Simulation summary

- TiPI (space group P3m1), at 1 GPa: HSE06 computed band gap E_g 1.38 eV
- ordered NiP0.5As0.5 (space group No. 38): LDA DOS near E_F (about ±0.4 eV) 0.540 states/eV per atom
- SnSi2Ge3 (space group No. 44): LDA mean atomic volume 22.9 Å³/atom
- ordered Ga0.75Al0.25Sb0.125As0.875 (space group No. 156): MACE-MPA-0 (machine-learned potential) mean atomic volume 24.3 Å³/atom
- Y4Bi3Sb (space group No. 221), +1.5% shear deformation between [110] and [001]: MACE-MPA-0 (machine-learned potential) softest optical mode frequency at q = 0 (negative if unstable) 45.21 cm^-1
- ordered Ge1.5Si1.5N4 (space group No. 6), -3% biaxial strain in (001), no Poisson relaxation: GGA-PBE computed lowest direct bandgap 3.580 eV
- wurtzite InP (space group P63mc), +1% biaxial strain in the (0001) plane: GGA-PBEsol mean atomic volume 25.6 Å³/atom [experimental value: unstrained InP (F-43m): volume = 25.03 Å³/atom (diffraction)]
- WMoTe4, sheet: HSE06 computed band gap E_g 1.62 eV
- SnPt3SSe7 (space group P3m1), +2.4% biaxial strain in the (0001) plane: PBE+D3(BJ) lattice parameter along the a axis 3.861 Å, c-axis lattice parameter 19.58 Å, calculated density 8.466 g/cm^3, average nearest-neighbour interatomic distance 2.579 Å, minimum distance from Se to its nearest neighbors 2.544 Å, d_max from Se to its first coordination shell 2.735 Å
- CdZn2S2Te (space group No. 156), +1% biaxial strain in (11-20), no Poisson relaxation: GGA-PBEsol average nearest-neighbour interatomic distance 2.444 Å, minimum distance from Cd to its nearest neighbors 2.521 Å, d_max from Cd to its first coordination shell 2.774 Å
- K2ZnMn2O6 (space group C2221): PBE+U largest local magnetic moment (spin contribution) 3.120 μ_B
- ZrW2Mo (space group No. 10), +3% shear deformation between [001] and [010]: PW91 DOS near E_F (about ±0.2 eV) 0.779 states/eV per atom, average electron speed at the Fermi level 4.978 10⁵ m/s, energy difference ΔE with respect to the unstrained lattice 3.548 meV per atom, stress in shear 2.203 GPa
- Mo3Ru3P2 (space group No. 6): LDA mean atomic volume 13.9 Å³/atom
- hexagonal BN: r2SCAN+rVV10 (remark: doubtful) hole effective mass (harmonic mean over directions) 0.965 m_e
- Te2MoO9 (space group No. 65): GGA-PBEsol computed lowest direct bandgap 1.274 eV
- Fe5Co2Pt2Ni (space group No. 123): PET-OMat-S (machine-learned potential) formation energy -0.09 eV/atom
- CsCl-type IrAl: GGA-PBEsol mean atomic volume 13.4 Å³/atom
- CuV2O6 (space group P-1), +0.75% biaxial strain in the (010) plane: GGA-PBEsol lattice parameter along the a axis 3.615 Å, b-axis lattice constant 4.929 Å, c-axis lattice parameter 6.749 Å, calculated density 3.816 g/cm^3, average nearest-neighbour interatomic distance 1.736 Å, minimum distance from V to its nearest neighbors 1.660 Å [experimental value: CuV2O6 (P-1): a = 3.543 Å (diffraction, on the paper's own axes)]
- AgCo2Ni (space group I4/mmm): GGA-PBE total magnetic moment per atom 1.00 μB per atom
- GeSb2Se2Te2 (space group R-3m), +1.5% biaxial strain in the (0001) plane: r²SCAN computed band gap E_g 0.00 eV
- MoP2 (space group P63/mmc): GGA-PBE softest optical mode frequency at q = 0 (negative if unstable) 91.44 cm^-1
- PbCaHf2O6 (space group No. 123), at a pressure of 1.5 GPa: GGA-PBEsol mean atomic volume 13.5 Å³/atom
- RuSi2 (space group No. 225): LDA (remark: without LO-TO splitting) ω_max(Γ) 268 cm^-1
- NaAlTe2 (space group No. 140), -1.5% biaxial strain in (001), no Poisson relaxation: GGA-PBE computed band gap E_g 1.10 eV
- PbTi2SnO6 (space group P4mm), +0.75% biaxial strain in the (110) plane: GGA-PBEsol hole effective mass (harmonic mean over directions) 0.466 m_e, energy difference ΔE with respect to the unstrained lattice 0.418 meV per atom, average in-plane normal stress (+ tensile, − compressive) 0.953 GPa
- ScN (space group No. 225), cell parameters taken from NbN: PET-MAD-S 1.6 (machine-learned potential) shear modulus (VRH average) 191.4 GPa, Hill Young's modulus E_H 456.1 GPa, single-crystal elastic constant C11 519.3 GPa, single-crystal elastic constant C12 109.9 GPa, single-crystal elastic constant C44 183.0 GPa, Poisson's ratio (Voigt–Reuss–Hill average) 0.192
- Ti2NbN3 (space group No. 71), uniaxially strained by -0.75% along [100]: PET-OMat-S (machine-learned potential) mean atomic volume 10.1 Å³/atom
- ordered In0.5Ga0.5Se0.75Te0.25 (space group No. 156), -2.4% biaxial strain in (0001), no Poisson relaxation: PBE0@PBE computed band gap E_g 2.02 eV
- GeHf2N4 (space group No. 11): GGA-PBE (remark: doubtful) hole effective mass (harmonic mean over directions) 1.351 m_e
- TiRuTe (space group No. 216): MACE-MPA-0 (machine-learned potential) K_0 173 GPa
- KCu3MnS4 (space group P-43m), +1.5% biaxial strain in the (001) plane, other dimensions held: GGA-PBEsol computed band gap E_g 0.00 eV
- β-Ga2O3, under biaxial strain of +1.2% in the (001) plane: GGA-PBEsol energy difference ΔE with respect to the unstrained lattice 2.463 meV per atom, average in-plane normal stress (+ tensile, − compressive) 3.921 GPa